trigonal Al35NbN36 [P3m1]
functional: r2SCAN
remark: the magnetic order is undecided
net magnetic moment μ: 0.0 Bohr magnetons per atom

Ca2ThBrF5 [R-3m]
functional: r2SCAN+rVV10
net magnetic moment μ: 0.0 Bohr magnetons per atom

monoclinic Mo4Cr4Re4Si23 [C2]
functional: r2SCAN
mass density: 7.33 g/cc
decomposition energy (negative if stable): 62 meV/atom
cohesive energy: 5.29 eV per atom

tetragonal Cs2KNa4SbTe2 [I4/mmm]
functional: HSE06+D3
V/N: 33 Å3/atom

rhombohedral Cu3Au4Al7O14 [R-3m]
functional: r2SCAN
net magnetic moment μ: 0.0 Bohr magnetons per atom

tetragonal W8Fe2Al [I4/mmm], element: Fe
functional: r2SCAN
site-to-site spread in ⁵⁷Fe isomer shift (δ_max − δ_min): 0.00 mm/s
line separation of the ⁵⁷Fe quadrupole doublet: 0.34 mm/s

triclinic In17PaMo2TcO36 [P1]
functional: r2SCAN
G: 62 GPa
Young's modulus (Y): 165 GPa

monoclinic Bi3Mo4O16 [Cc]
functional: r2SCAN
remark: the magnetic order is undecided
net magnetic moment μ: 0.0 Bohr magnetons per atom

cubic InTeCl [P2_13]
functional: r2SCAN+rVV10
net magnetic moment μ: 0.0 Bohr magnetons per atom

rhombohedral ZrVC2 [R-3m]
functional: r2SCAN
mass density: 6.34 g/cc
decomposition energy (negative if stable): 147 meV/atom
cohesive energy: 7.05 eV per atom
electronic DOS g(E_F): 0.43 per eV per atom

triclinic Ra(NO3)2 [P-1]
functional: r2SCAN+rVV10
mass density: 4.65 g/cc
decomposition energy (negative if stable): 17 meV/atom
cohesive energy: 4.34 eV per atom

tetragonal Fe5Ge2B [I4/mcm]
functional: r2SCAN
V/N: 11 Å3/atom

MgHfGe3O9 [P-1], (1-11) surface
functional: r2SCAN
specific surface energy: 1.2 J/m2

AcScS3 [Pnma], (100) surface, slab: large
functional: the study of adsorption in HSE06+D4 (starting from r2SCAN+rVV10's structures)
E_ads of CO (HSE06+D4): -0.67 eV

Rb4AsCl3 [P21]
functional: HSE06
theoretical smallest valence-to-conduction band separation at the same k-point: 1.37 eV

monoclinic GaTi2Nb3O13 [P2/m]
functional: r2SCAN
net magnetic moment μ: 0.0 Bohr magnetons per atom

monoclinic LaBiO4 [P2/c]
functional: HSE06+D3
theoretical smallest valence-to-conduction band separation at the same k-point: 2.60 eV
bandgap calculated with spin–orbit coupling (SOC): 2.62 eV
mass density: 7.96 g/cc
decomposition energy (negative if stable): 18 meV/atom

cubic CoScTe [F-43m]
functional: r2SCAN
V/N: 18 Å3/atom

monoclinic Sr5Hf2N6 [C2/m]
functional: HSE06
theoretical energy gap: 2.2 eV

orthorhombic ZnNiMnO4 [Imma]
functional: r2SCAN+U
maximum on-site magnetic moment: 2.64 μ_B
magnetization: 0.16 T
FM stabilisation energy against the most favourable competing order: -34 meV per magnetic atom
lab value: ZnNiMnO4 (spinel, Fd-3m): saturation moment per atom 0.124 μB

trigonal Hf2Zr2Hg2C3 [P-3m1]
functional: r2SCAN
E_f: -0.8 eV per atom

AcPd5Si [P4/mmm]
functional: r2SCAN
E_f: -0.7 eV per atom

ScHfSb [I4/mmm]
functional: r2SCAN
E_f: -0.7 eV per atom

tetragonal Li4RhH5 [I4/m]
functional: r2SCAN
V/N: 8 Å3/atom
lab value: Li4RhH5 (Cmcm): volume 7.78 Å³/atom (diffraction)

trigonal LiLaTe2 [P3m1]
functional: HSE06
theoretical energy gap: 2.3 eV

tetragonal Be2GaPN4(001) slab [I-42m]
functional: r2SCAN
specific surface energy: 2.7 J/m2

orthorhombic ZnSiN2 [Pna2_1]
functional: r2SCAN
bulk modulus B: 214 GPa

triclinic PdRuIr2Te8(010) slab [P-1]
functional: r2SCAN+rVV10
specific surface energy: 0.7 J/m2

orthorhombic Mn5RuN2 [Cmmm]
functional: r2SCAN
E_f: -0.4 eV per atom

cubic CsRbNaFeF6 [F-43m]
functional: r2SCAN+U
weighted surface energy of the Wulff shape: 0.45 J/m2
percentage of total facet area from the dominant form in the equilibrium morphology: 44 %
Wulff shape flatness: 1
particle elongation (Gibbs–Wulff construction): 1
sphericity of the equilibrium crystal shape: 0.97
energy of formation for a particle 5 nanometres in size: -2.907 eV per atom

tetragonal CrTaO4 [P-42_1m]
functional: r2SCAN
maximum on-site magnetic moment: 2.42 μ_B
magnetization: 0.00 T
FM stabilisation energy against the most favourable competing order: -2 meV per magnetic atom

SrSc2Hf2N5 [C2/m], (31-2) surface
functional: r2SCAN
WF: 1.6 eV